At the GGA-PBEsol level, Ca2La2Rh (P4/mmm) shows a frequency of the lowest Γ-point optical mode (negative values denote imaginary frequencies) of 57.58 cm-1, an ab-plane electron-phonon resistivity at 300 K of 64.38 μΩ-cm, a phonon-limited electrical resistivity ρc at 300 K of 62.94 μΩ-cm, an electron-phonon coupling constant λ of 0.489 and an electron mean free path at 300 K of 3.761 nm.
At the LDA level, GeSc3Se2 (Immm) (+3% strain along [100], no Poisson relaxation) shows a theoretical band gap of 0.0 eV.
According to r²SCAN, InSc2Te2Y (P4mm) has a frequency of the lowest Γ-point optical mode (negative values denote imaginary frequencies) of 29.55 cm-1.
According to r²SCAN, strontium thioaluminate (SrAl2S4) (I422) has a frequency of the lowest Γ-point optical mode (negative values denote imaginary frequencies) of 63.30 cm-1.
At the GGA-PBEsol level, O6Pt2Ti (P-31m) shows an arithmetic mean of the Voigt and Reuss shear moduli of 108.5 GPa, an isotropic Young's modulus in the Voigt–Reuss–Hill (VRH) scheme of 281.3 GPa, a single-crystal elastic constant C11 of 435.1 GPa, a single-crystal elastic constant C12 of 195.4 GPa and a single-crystal elastic constant C13 of 183.1 GPa.
At the GGA-PBEsol level, Cu4Pd3Zn (Im-3m) shows a ΔEf of -0.2 eV per atom.
Measurements on unstrained HgS (F-43m) find a volume of 25.05 Å³/atom (diffraction). At the LDA+SOC level, beta-HgS (F-43m) (+2% biaxial strain in the (001) plane) shows a cell volume per atom of 24 Å³ per atom.
At the GGA-PBEsol level, Ba2O6YZr (C2/m) shows a density of states within about 0.2 eV of the Fermi energy of 1.062 states/eV per atom, an arithmetic mean of the Voigt and Reuss shear moduli of 52.59 GPa, an isotropic Young's modulus in the Voigt–Reuss–Hill (VRH) scheme of 138.1 GPa, a νH of 0.313, an aggregate compressional wave velocity VP of 5.728 km s⁻¹ and a polycrystalline shear wave velocity of 2.986 km s⁻¹.
At the GGA-PBEsol level, silica (SiO2) (R32) (at 20 GPa) shows a frequency of the lowest Γ-point optical mode (negative values denote imaginary frequencies) of -147.9 cm-1.
According to GGA-PBEsol, Al4As4InSb (Imm2) has a frequency of the lowest Γ-point optical mode (negative values denote imaginary frequencies) of 49.90 cm-1.
At the HSE06 level, GaIn4P3Sb2 (R3m) (at 4 GPa) shows a cell volume per atom of 27 Å³ per atom.
According to r2SCAN+rVV10, BaCaCuGe (R3m) has a theoretical band gap of 0.0 eV.
At the r²SCAN level, AgGaPd (P-6m2) (lattice fixed to that of MgPdGa) shows a density of states within about 0.2 eV of the Fermi energy of 0.328 states/eV per atom, an average Fermi velocity of 9.578 10⁵ m/s, a polarization-averaged intraband plasma energy of 7.559 eV, a ħω_p,ab of 8.191 eV, a Drude plasma energy ħω_p along the c axis of 6.100 eV and a direction-averaged ρλ of 9.456 10⁻¹⁶ Ω m².
According to GGA-PBEsol, H4Li3NaSe4 (C2) has a theoretical band gap of 2.6 eV.
According to GGA-PBEsol, barium tetrafluorostannate (BaSnF4) (Amm2) has a ΔEf of -3.1 eV per atom.
According to GGA-PBEsol, Sc4Se3Si (I4/mmm) (+2% strain along [100], no Poisson relaxation) has a density of states within about 0.2 eV of the Fermi energy of 0.418 states/eV per atom, an energy difference ΔE with respect to the unstrained lattice of 4.970 meV atom⁻¹ and a uniaxial stress (tension positive) of 3.833 GPa.